DFT results

WMoSe4 (space group P-6m2, no. 187), +3.6% shear deformation between [1-100] and [11-20] by GFN1-xTB (tight binding) -> calculated minimum direct band gap 1.277 eV; vs experiment: unstrained WMoSe4 (alloy, P63/mmc): smallest direct gap = 1.6 eV (80 K, reflectance)
SnSi7Ge8 (space group P-4m2, no. 115), 2 GPa by LAK -> average volume per atom 22.5 Å^3/atom
Zn5SSe3Te (space group Imm2, no. 44) by PBEsol -> hole eff. mass (directional harmonic avg.) 0.244 m0
Mg2Zn3O5 (space group R3m), at 4.5 GPa by r2SCAN -> calculated band gap Eg 1.91 eV; vs experiment: Zn0.6Mg0.4O (alloy, wurtzite, P63mc): optical gap = 4.35 eV (film, 298 K, approximate, excitonic absorption edge, barrier layers, optical transmittance)
InGa3Te4 (space group P3m1, no. 156) by PBE+D3(BJ) -> average volume per atom 31.0 Å^3/atom
ε-Ag2V4O11 (space group C2/m, no. 12) by PBE -> average volume per atom 12.5 Å^3/atom; vs experiment: volume = 12.13 Å³/atom (diffraction)
NbTiCSi (space group P4/mmm), at 1.5 GPa by PBE -> a-axis length 3.337 Å, c-axis length 4.878 Å, crystal density 5.527 g/cc, avg. NN distance rNN 2.360 Å, minimum first-shell coordination distance d_min of Si 2.360 Å, distance from Si to its farthest first-shell neighbor 2.439 Å
ZnPtF6 (space group R-3, no. 148) by PBEsol -> average volume per atom 12.3 Å^3/atom; vs experiment: volume = 12.37 Å³/atom (diffraction)
Nb2TaRe (space group P2/m, no. 10) by MACE-MPA-0 (machine-learned potential) -> softest optical mode frequency at q = 0 (negative if unstable) 125.8 cm-1
PbZrO3 (space group Amm2), +1.6% biaxial strain in the (001) plane by r2SCAN -> effective mass of electrons 0.35 m0
AlGa5Se6, isolated sheet, biaxial strain ε∥ = +1.5% by HSE06@PBE (remark: doubtful) -> ionization energy 6.17 eV
rock-salt LuS (space group Fm-3m, no. 225) by r2SCAN -> average volume per atom 19.1 Å^3/atom; vs experiment: volume = 18.82 Å³/atom (diffraction)
ScRuFe2O6 (space group R3, no. 146) by MS2 (remark: doubtful: it includes the strain energy of another functional's geometry) -> ΔHf -1.89 eV atom⁻¹
Sr2ZrPbO6 (space group Amm2, no. 38) by SevenNet-0 (machine-learned potential) -> ΔHf -2.44 eV atom⁻¹
Na2ZnGe (space group Cmcm), +1.2% shear strain between [010] and [100] by WC (remark: doubtful) -> mean density of states in a window of roughly ±0.2 eV centred on EF 0.087 states/eV per atom
SnPb2O6 (space group C2/m, no. 12) by LDA (remark: doubtful: it includes the strain energy of another functional's geometry) -> ΔHf -1.33 eV atom⁻¹
CuFeV2O7 (space group C2), +2.4% biaxial strain in the (010) plane, other dimensions held by PBEsol -> magnetization M 0.45 Bohr magnetons per atom
RuCoIr2Si8 (space group P4mm, no. 99) by PBEsol -> average volume per atom 14.4 Å^3/atom
CoAg (space group P3m1, no. 156) by optB88-vdW -> mean density of states in a window of roughly ±0.2 eV centred on EF 0.619 states/eV per atom, mean Fermi speed 4.514 10⁵ m/s, DOS spin polarization near EF -51.22 %, highest spin magnetic moment among all atomic sites 1.661 μB
HfTiO4 (space group Pmmm), -1.5% uniaxial strain along [010] by PBE0 -> calculated band gap Eg 4.17 eV; vs experiment: HfTiO4 (orthorhombic, Pbcn): optical gap = 3.42 eV (film, annealed, indirect allowed transition, XPS Hf:Ti 0.38:0.62, optical absorption)
W2SSe3 (space group P-6m2) by PBE+D3(BJ) -> calculated minimum direct band gap 0.754 eV
TiCrN2 (space group P-3m1), at 15 GPa by PET-MAD-S 1.6 (machine-learned potential) -> average volume per atom 8.5 Å^3/atom
MoSeTe (space group R3m, no. 160) by PBE0@PBE -> calculated minimum direct band gap 2.463 eV
Mg3Mn3CoO8 (space group C2/m, no. 12) by PBE+U -> highest spin magnetic moment among all atomic sites 4.560 μB